Simulation summary

Compound  Space group  System  Functional  Remark  Result  lab value
In2Au2Sr  P4/nmm, #129  -  HSE06  -  density of states within about 0.2 eV of the Fermi level 0.394 states/eV per atom  -
AlCr4Mn  F-43m, #216  on the lattice of WCr4Al  MGGAC  -  density of states within about 0.2 eV of the Fermi level 0.772 states/eV per atom; spin polarisation near the Fermi level 25.23 %; largest spin moment on one atom 3.372 μB  -
Mo2TiSi3Ge3  C2, #5  +1.2% uniaxial strain along [010]  r²SCAN  -  density of states within about 0.2 eV of the Fermi level 0.341 states/eV per atom; energy relative to the unstrained cell 1.892 meV/atom; uniaxial stress, positive in tension 3.482 GPa  -
AcRuCoO6  P312  -3% biaxial strain in the (10-10) plane  r²SCAN  -  density of states within about 0.2 eV of the Fermi level 0.361 states/eV per atom; spin polarisation near the Fermi level 99.99 %; largest spin moment on one atom 1.626 μB; energy relative to the unstrained cell 15.77 meV/atom; mean in-plane stress, positive in tension -6.280 GPa  -
CsNbCl3  P63/mmc  on the lattice of CsVCl3  r²SCAN  doubtful: a missing or small moment may come from starting with too little spin, or none  density of states within about 0.2 eV of the Fermi level 1.428 states/eV per atom  -
Pd2Nb3Ti3  R32, #155  -  WC  -  density of states within about 0.2 eV of the Fermi level 0.805 states/eV per atom  -
AlY2Si  Amm2, #38  -  LDA (VWN)  -  density of states within about 0.2 eV of the Fermi level 0.708 states/eV per atom; mean Fermi velocity 3.008 10⁵ m/s  -
tetragonal SRO  I4/mcm, #140  at 4.5 GPa  BEEF-vdW  -  density of states within about 0.2 eV of the Fermi level 0.372 states/eV per atom; spin polarisation near the Fermi level -53.20 %; largest spin moment on one atom 1.384 μB  SrRuO3 (Pnma): ordered moment 1.4 μB (for Ru, at a low temperature, by neutron diffraction, on a powder)
quaternary Heusler CrFeCoGe  F-43m  -  PBEsol  -  density of states within about 0.2 eV of the Fermi level 0.737 states/eV per atom; mean Fermi velocity 1.390 10⁵ m/s; spin polarisation near the Fermi level 98.37 %; shear modulus (Hill average) 67.15 GPa; Young's modulus (Hill average) 184.4 GPa; elastic constant C11 269.9 GPa  -
CsGaCl3  Pm-3m  started as P1  LDA  -  density of states within about 0.2 eV of the Fermi level 0.170 states/eV per atom; energy relative to the Pm-3m structure 0.00 meV/atom  -
TaCuGa2  P4/mmm  -  AM05  -  density of states within about 0.2 eV of the Fermi level 0.225 states/eV per atom; mean Fermi velocity 7.463 10⁵ m/s  -
NbVCrN3  I4mm, #107  -  HSE06  doubtful  density of states within about 0.2 eV of the Fermi level 0.234 states/eV per atom; spin polarisation near the Fermi level 15.62 %; largest spin moment on one atom 2.894 μB  -
AlSc5Te4  I4/m, #87  at 0.5 GPa  PBEsol  -  density of states within about 0.2 eV of the Fermi level 0.495 states/eV per atom  -
Nb5Ta2  I4/mmm, #139  -  PBEsol  -  density of states within about 0.2 eV of the Fermi level 1.437 states/eV per atom  -
VPtHfS6  P312, #149  -  r²SCAN+D3(BJ)  doubtful  density of states within about 0.2 eV of the Fermi level 0.263 states/eV per atom  -
Ga4Ca3Si2  C2/m, #12  +2% uniaxial strain along [100]  r²SCAN  -  density of states within about 0.2 eV of the Fermi level 0.262 states/eV per atom; energy relative to the unstrained cell 2.130 meV/atom; uniaxial stress, positive in tension 1.635 GPa  -